{"compound": "CaAl2Te4 (100) surface", "space_group": "I422", "system": "film 4.0 angstroms in thickness", "method": "HSE", "mean distance to the nearest neighbour [Å]": 2.726, "distance between the film's outermost nuclei [Å]": 2.657, "shortest distance between two atoms [Å]": 2.627}
{"compound": "Nb2GaC MAX phase", "system": "Al-for-Ga substitution, substituted fraction x = 1/8", "method": "r²SCAN+D3(BJ)", "substitution energy [eV]": 0.12}
{"compound": "MgZn3S4", "space_group": "P3m1", "lab value": "Zn0.75Mg0.25S (alloy, P63mc): band gap = 3.95 eV (film, 300 K, optical transmission)", "method": "MS0", "theoretical widest gap near the Fermi level [eV]": 2.910, "theoretical gap between filled and empty levels [eV]": 2.910}
{"compound": "Ba2Sr2Cu", "space_group": "P4/mmm", "method": "rev-vdW-DF2", "remark": "doubtful: it includes the strain energy of another functional's geometry", "formation energy [eV/atom]": -0.01}